Simulation summary

crystal; symmetry; system; functional; remark; result; experiment
cubic Li2CuSn; F-43m; -; DFT (r2SCAN); -; volume 15 Å³ per atom; volume 15.49 Å³/atom (diffraction)
HfNbC2; P4/nmm; 2 + 2 superlattice; PET-OMAD-S (machine-learned potential); -; bulk modulus 252 GPa; -
L12 ScGa3; -; -2.25% biaxial strain in the (111) plane; DFT (r2SCAN); doubtful; mean Fermi velocity 6.338 10⁵ m/s; -
B2 RhAl; Pm-3m; -; DFT (PBEsol); -; "lattice constant a 2.973 Å; density 8.211 g/cm³; mean distance to the nearest neighbour 2.574 Å"; a = 2.981 Å (B2), density 8.1 g/cm³ (X-ray)
PtCuAl2; P3m1; -; optB88-vdW; -; density of states within about 0.2 eV of the Fermi level 0.375 states/eV per atom; -
tetragonal TaW2; I4/mmm; -; DFT (PBEsol); -; phonon-limited resistivity at 300 K 4 μΩ cm; -
c-BN; -; +3% biaxial strain in the (001) plane, other dimensions held; GW (G₀W₀@PBE); -; calculated band gap 5.4 eV; unstrained BN (cubic, F-43m): band gap 6.1 eV
KNa3Br4; Pm-3m; -; DFT-LDA; -; energy of mixing from NaBr and KBr in the Fm-3m structure 33.80 meV/atom; -
tetragonal Pt4Te3S; I-42m; -; DFT (PBEsol); -; volume 24 Å³ per atom; -
YPt5; P6/mmm; -; DFT (r2SCAN); -; volume 18 Å³ per atom; -
cubic Mg2Si; Fm-3m; -2.4% uniaxial strain along [111]; DFT (PBEsol); without LO-TO splitting; highest zone-center phonon 308 cm⁻¹; unstrained Mg2Si (Fm-3m): highest zone-centre phonon 266.9 cm⁻¹ (300 K, infrared-active TO mode)
hcp Cd; P63/mmc; +0.8% uniaxial strain along [0001]; DFT (PBE); -; "density of states within about 0.2 eV of the Fermi level 0.249 states/eV per atom; mean Fermi velocity 13.35 10⁵ m/s; Drude plasma energy (mean over directions) 7.756 eV; Drude plasma energy (in the basal plane) 7.686 eV; Drude plasma energy (along c) 7.894 eV; resistivity times mean free path, ρλ (mean over directions) 12.29 10⁻¹⁶ Ω m²"; -
rock-salt TiC; Fm-3m; +1.6% biaxial strain in the (110) plane, other dimensions held; DFT (PBEsol); -; "lowest optical phonon at the zone centre (negative if imaginary) 497.1 cm⁻¹; electron-phonon coupling constant λ 0.208; electrons' mean free path at 300 K 19.39 nm"; -
tetragonal GaAl3N4; P-4m2; +3% uniaxial strain along [001]; PBE+D3(BJ); -; "energy relative to the unstrained cell 5.777 meV/atom; uniaxial stress, positive in tension 5.699 GPa"; -
PbF2; Fm-3m; -; DFT (r2SCAN); -; volume 17 Å³ per atom; volume 18.02 Å³/atom (diffraction)
cubic CsI; Fm-3m; -; DFT (PBEsol); -; "lattice constant a 7.650 Å; density 3.855 g/cm³; mean distance to the nearest neighbour 3.825 Å; mean distance from Cs to its 6 nearest neighbours 3.825 Å"; "a = 7.66 Å (β, rock-salt); CsI (CsCl type, Pm-3m): density 4.51 g/cm³"
trigonal WSiC2; P3m1; -; RPBE; doubtful: it includes the strain energy of another functional's geometry; formation energy 0.3 eV per atom; -
cuprite (Cu2O); -; at 4 GPa; DFT (r2SCAN); -; electron effective mass 0.93 electron masses; Cu2O (Pn-3m) at ambient pressure: electron mass 0.99 m_e
naquite (FeSi); -; at 16 GPa; DFT (PBEsol); -; volume 10 Å³ per atom; -
cubic Re3Ga; Pm-3n; -; DFT (PBEsol); -; "Poisson's ratio (Hill average) 0.354; longitudinal speed of sound in a polycrystal 4.964 km/s; transverse speed of sound in a polycrystal 2.362 km/s; elastic Debye temperature 324.7 K"; -
CoTe; P63/mmc; -; WC+SOC; -; calculated band gap 0.0 eV; -
B2 YRh; Pm-3m; -; DFT (r2SCAN); -; phonon-limited resistivity at 300 K 6 μΩ cm; -
rock-salt KBr; Fm-3m; -; DFT (PBE); -; hole mass (harmonic mean over directions) 1.444 m_e; -
tetragonal Ti2HfC2N; I4mm; -; PET-OMat-S (machine-learned potential); -; lowest optical phonon at the zone centre (negative if imaginary) 177.0 cm⁻¹; -